Simulation summary

* fluorite-type strontium dichloride, -2.4% uniaxial strain along [110]: MACE-MPA-0+D3(BJ) (machine-learned potential) atomic volume 27.9 A^3/atom [lab value: unstrained SrCl2 (Fm-3m): volume = 28.30 Å³/atom (diffraction)]
* Rh2ZnIn in P4/mmm, +2% biaxial strain in the (110) plane: PET-OMat-S (machine-learned potential) atomic volume 15.7 A^3/atom
* monoclinic SrCu$_2$Ga in No. 12: MACE-MPA-0 (machine-learned potential) atomic volume 21.6 A^3/atom [lab value: SrCu2Ga (R-3m): volume = 20.96 Å³/atom (diffraction)]
* tetragonal WPt$_4$ in No. 87: EAM (force field) atomic volume 15.7 A^3/atom